DFT results

formula; symmetry; system; experiment; functional; remark; result
intermetallic RuCuAl2; Amm2, no. 38; -3% biaxial strain in the (001) plane; -; PBEsol; -; "a-axis lattice constant 2.937 Å; unit-cell edge length b 5.775 Å; unit-cell parameter c 18.13 Å; density 7.081 g/cm³; mean nearest-neighbor separation 2.530 Å; shortest Cu–neighbor distance in the first coordination shell 2.555 Å"
cubic strontium tin oxide; -; -; -; WC; doubtful; harmonic average of the effective mass of holes over crystal directions 1.008 mₑ
magnesium copper oxide Mg3Cu5O8; Pm, no. 6; -; -; SevenNet-0 (machine-learned potential); -; volume per atom 11.9 Å3/atom
zirconium tantalum carbide ZrTaC2; P4/mmm, no. 123; -; -; PBE; -; "density of electronic states g(E) within roughly 0.2 eV on either side of the Fermi level 0.281 states/eV per atom; average electron speed at the Fermi level 7.541 10⁵ m/s; shear modulus (VRH average) 205.7 GPa; aggregate Young's modulus Y (VRH) 495.1 GPa; stiffness matrix element C11 531.2 GPa; stiffness matrix element C12 177.0 GPa"
hafnium titanium carbide HfTi6C7; R-3m, no. 166; -; -; GFN1-xTB (tight binding); -; softest optical mode frequency at q = 0 (negative if unstable) 75.50 cm^-1
Ga3P2Sb; Imm2; -; -; MACE-MPA-0 (machine-learned potential); -; elastic-constant Debye temperature T_D 329.5 K
intermetallic TaW2Co2; I4/mmm, no. 139; -; -; EAM (force field); -; stiffness matrix element C44 97.34 GPa
zinc(II) sulfide; P6_3mc, no. 186; started as P63mc (form 1); ZnS (phase not stated): density 4.079 g/cm³ (300 K); r²SCAN; -; "a-axis lattice constant 3.810 Å; unit-cell parameter c 62.20 Å; density 4.139 g/cm³; mean nearest-neighbor separation 2.333 Å; shortest Zn nearest-neighbor distance 2.332 Å"
B11 TiAu; P4/nmm; -; a = 3.335, c = 6.028 Å; r²SCAN; -; "density 12.05 g/cm³; mean nearest-neighbor separation 2.721 Å; a-axis lattice constant 3.327 Å; unit-cell parameter c 6.094 Å; mean distance d_avg of the 12 nearest atoms from the Au site 2.937 Å"
silver gallium antimonide Ag6GaSb; P-6m2, no. 187; -; -; LDA+SOC; doubtful: it includes the strain energy of another functional's geometry; E_form 0.08 eV per atom
C2Nb3P4Ta3; P-3m1, no. 164; -; -; MACE-MPA-0 (machine-learned potential); -; volume per atom 14.2 Å3/atom
magnesium cadmium zinc sulfide MgCdZn2S4; P3m1, no. 156; -2% biaxial strain in the (0001) plane; -; r²SCAN; -; perpendicular strain ε_⊥ along the (0001) normal 1.445 %
titanium nickelide; P4/nmm, no. 129; +3% biaxial strain in the (001) plane, other dimensions held; -; optB86b-vdW; -; "N(E_F) 1.422 states/eV per atom; average electron speed at the Fermi level 1.864 10⁵ m/s; total energy per atom referenced to zero strain 22.99 meV atom⁻¹; avg. in-plane stress (+ = tension) 8.474 GPa"
RhCo; Pm-3m; -; -; r²SCAN; doubtful: it includes the strain energy of another functional's geometry; ΔE relative to the CuPt-type structure -49.73 meV atom⁻¹
WFe2Al; Fm-3m; -; -; MACE-MPA-0 (machine-learned potential); not the ground state; bulk elastic modulus 240 GPa
Pt2PdNiSi4; Pm; -; -; PET-OMat-S (machine-learned potential); -; "shear modulus (VRH average) 60.29 GPa; aggregate Young's modulus Y (VRH) 160.9 GPa; ν_H 0.335; polycrystalline longitudinal elastic wave velocity v_l 5.035 km s⁻¹; polycrystalline transverse sound velocity 2.510 km s⁻¹; elastic-constant Debye temperature T_D 344.0 K"
ruthenium cobalt nickel silicide RuCoNiSi6; P3m1, no. 156; -; -; r²SCAN+rVV10; -; density of electronic states g(E) within roughly 0.2 eV on either side of the Fermi level 0.295 states/eV per atom
cesium potassium magnesium selenide CsKMgSe2; P-4m2, no. 115; -; -; r²SCAN; without LO-TO splitting; highest phonon wavenumber at q = 0 (without LO–TO splitting) 255 cm^-1
TiTa3Mo4; Cmm2; +0.5% biaxial strain in the (010) plane; -; PET-OMat-S (machine-learned potential); -; volume per atom 16.8 Å3/atom
antifluorite potassium monoxide; -; -1.6% uniaxial strain along [111]; unstrained K2O (Fm-3m): volume 22.22 Å³/atom (diffraction); LDA; -; volume per atom 19.7 Å3/atom
cadmium scandium oxide Cd3Sc2O6; R3m, no. 160; -; -; SevenNet-0 (machine-learned potential); without LO-TO splitting; highest phonon wavenumber at q = 0 (without LO–TO splitting) 527 cm^-1
PbSnC2; P-4m2; -; -; PET-OMAD-S (machine-learned potential); -; "shear modulus (VRH average) 65.07 GPa; aggregate Young's modulus Y (VRH) 163.7 GPa; stiffness matrix element C11 213.4 GPa; stiffness matrix element C12 39.56 GPa; stiffness matrix element C13 84.52 GPa; stiffness matrix element C33 169.3 GPa"
chalcopyrite magnesium silicon arsenide; -; -; -; PBEsol; -; softest optical mode frequency at q = 0 (negative if unstable) 71.00 cm^-1
zinc-blende ZnSe; F-43m, no. 216; +2% biaxial strain in the (111) plane; unstrained ZnSe (F-43m): band gap 2.58 eV (298 K, direct); HSE06@PBE; -; theoretical band gap E_g 1.87 eV